DFT results

## Y2C3N6 [C2/m], -2.4% biaxial strain in the (001) plane
vdW-DF3-opt1 results
calculated VBM–CBM gap: 2.24 eV

## tetragonal Sc2ZrPd [P4/mmm], biaxial ε∥ = -0.5%, (001) plane
DFT-r2SCAN results
calculated VBM–CBM gap: 0.00 eV

## monoclinic InZr4TiN4 [Cm]
DFT-PBEsol results
calculated VBM–CBM gap: 0.00 eV

## monoclinic Mg2HfO4 [C2/m]
CAM-B3LYP results
calculated VBM–CBM gap: 8.73 eV

## monoclinic Nb2Co7 [C2/m]
PBEsol+DMFT results
calculated VBM–CBM gap: 0.00 eV

## monoclinic RbCo3O6 [C2/m], ε_biax = +2% in the (010) plane, all other strains zero
DFT-PBEsol results
calculated VBM–CBM gap: 0.00 eV

## tetragonal FeCo2Ni [I-4m2], biaxial ε∥ = +0.8%, (001) plane
HISS results
calculated VBM–CBM gap: 0.00 eV

## trigonal CuAl2GeO6 [P-3m1]
HSE06+D3(BJ) results
calculated VBM–CBM gap: 0.00 eV

## orthorhombic MgHg2Zn3Se6 [Pmm2]
DFT-HSE06 results
calculated VBM–CBM gap: 1.46 eV

## beta-SnS [Cmcm], biaxial ε∥ = +2%, (001) plane
HSE12s results
calculated VBM–CBM gap: 0.64 eV
observed: unstrained SnS (alpha-SnS, orthorhombic Pnma): band gap 1.05 eV

## trigonal KNaPH [P3m1], +3% axial strain along [11-20] at fixed cross-section
HSEsol results
calculated VBM–CBM gap: 1.62 eV

## orthorhombic antiperovskite Ca3SiO [Pnma], P = 4.5 GPa
DFT-PBEsol results
calculated VBM–CBM gap: 0.00 eV
observed: Ca3SiO (Pnma) at ambient pressure: band gap 0.87 eV (powder, diffuse reflectance)

## orthorhombic La2Al [Pnma], cell parameters taken from La2Pt
DFT-r2SCAN results
calculated VBM–CBM gap: 0.00 eV

## monoclinic V2Bi5O12 [C2/m], magnetic moments reversed on every other (110) plane
DFT-HSE06 results
calculated VBM–CBM gap: 2.25 eV

## orthorhombic AgAuGa2Se4 [Ama2]
optPBE-vdW results
calculated VBM–CBM gap: 0.00 eV

## tetragonal FeAu5Ag2 [I4/mmm]
DFT-HSE06 results
calculated VBM–CBM gap: 0.00 eV

## orthorhombic MoO2 [Pbcn]
HSEsol results
calculated VBM–CBM gap: 0.00 eV

## monoclinic MgBeZn4S6 [Cm], +1% [100] uniaxial strain
GW (G0W0@HSE06) results
calculated VBM–CBM gap: 4.47 eV

## tetragonal MnIrPt6 [I4/mmm]
HSEsol results
calculated VBM–CBM gap: 0.00 eV

## rhombohedral MnTiBr6 [R-3]
DFT-HSE06 results
calculated VBM–CBM gap: 2.11 eV

## hexagonal Li2Ba2SbBi [P-6m2], shear strain of +1.5% between the [0001] and [11-20] directions
DFT-HSE06 results
calculated VBM–CBM gap: 1.19 eV

## rhombohedral Cu3Tl2SeS [R3m]
DFT-HSE06 results
calculated VBM–CBM gap: 0.00 eV

## tetragonal PdPtSi2 [P4mm], +1% axial strain along [100] at fixed cross-section
DFT-PBEsol results
calculated VBM–CBM gap: 0.00 eV

## Zr2Ta3Cr [R-3m], -1.2% uniaxial strain along [1-100]
PBEsol+DMFT results
calculated VBM–CBM gap: 0.00 eV